crystal, space group, system, theory, remark, result, lab value
Lu3MgN, Pm-3m, -, DFT-HSE06, -, polycrystalline longitudinal sound velocity 4.260 km s⁻¹; aggregate shear-wave velocity VS 2.511 km s⁻¹; Debye temperature derived from elastic moduli 297.9 K, -
ordered K3AgI0.5Br1.5, C2, -, MS-B86bl, doubtful: it includes the strain energy of another functional's geometry, formation energy -1.07 eV atom⁻¹, -
NbLiO3, P4mm, -, QSGW, -, calculated direct band gap 5.509 eV, NbLiO3 (R3c): smallest direct gap 4.12 eV (optical absorption)
TaCr2Mn, F-43m, -, PBEsol+SOC, -, average DOS within approximately ±0.2 eV of the Fermi level 0.714 states/eV per atom, -
CrSrF6, P312, -, PET-OMat-S (machine-learned potential), -, K0 32 GPa, -
monoclinic Cu2GeS3, -, "under biaxial strain of +1.5% in the (001) plane, other dimensions fixed", r²SCAN+D3(BJ)-ATM, -, calculated direct band gap 0.362 eV, unstrained Cu2GeS3 (Cc): band gap 1.59 eV (exciton photoluminescence)
AlSiO3, P-31m, -, DFT-r2SCAN, -, calculated electronic band gap 4.32 eV, -
Y2RhPd, Fm-3m, -, PET-MAD-S 1.6 (machine-learned potential), -, formation energy -0.92 eV atom⁻¹, -
HgHfI6, R-3, -, DFT-r2SCAN, doubtful, "orientationally averaged electronic relative permittivity εr,∞ 7.428; orientationally averaged refractive index in the long-wavelength limit 2.725", -
Sn7Ge4Si, P3m1, +0.8% biaxial strain in the (0001) plane, DFT-PBEsol, -, minimum optical phonon frequency ω_min at the Γ point (imaginary modes negative) 26.11 cm⁻¹, -
HfMoSi2C4, P3m1, +1% biaxial strain in the (0001) plane, DFT-r2SCAN, -, minimum optical phonon frequency ω_min at the Γ point (imaginary modes negative) 47.08 cm⁻¹, -
MgHgO2, R-3m, -, DFT-PBEsol, -, cell volume per atom 13.3 Å³ per atom, -
Pd4Au, Fmmm, -, WC, -, average DOS within approximately ±0.4 eV of the Fermi level 1.476 states/eV per atom, -
Na2LaTlI6, R3, at 2 GPa, DFT-r2SCAN, without LO-TO splitting, ω_max(Γ) 173 cm⁻¹, -
Al2Ga2In3P7, I-4m2, -, PET-OMAD-S (machine-learned potential), -, formation energy -0.35 eV atom⁻¹, -
GaLaSi, P-6m2, -, DFT (LDA), -, cell volume per atom 21.4 Å³ per atom, -
CaMgS2, R-3m, -, DFT-HSE06, -, calculated direct band gap 4.680 eV, -
Li6AsSb, P-6m2, -, DFT-PBEsol, -, cell volume per atom 17.5 Å³ per atom, -
beta-Lu2Si2O7, -, -, DFT-r2SCAN, -, formation energy -3.52 eV atom⁻¹, -
ordered Cd0.2Zn0.8O, I4/mmm, in the MgZn4O5 lattice, DFT-HSE06, -, calculated direct band gap 3.949 eV, -
GaTiSb, P4/nmm, -, DFT-r2SCAN, -, formation energy -0.35 eV atom⁻¹, -
Al3NPAs, P3m1, "uniaxially strained by +2% along [1-100], zero transverse strain", optB88-vdW, -, calculated electronic band gap 0.00 eV, -
ordered Cs0.75Rb1.25S, Pm, -, DFT (LDA), doubtful: it includes the strain energy of another functional's geometry, formation energy -1.11 eV atom⁻¹, -
Zn6CuMn, P4/mmm, -, DFT-PBEsol, doubtful: it relaxed to a cell whose proportions differ from the given one's by over 8%, minimum optical phonon frequency ω_min at the Γ point (imaginary modes negative) 114.1 cm⁻¹, -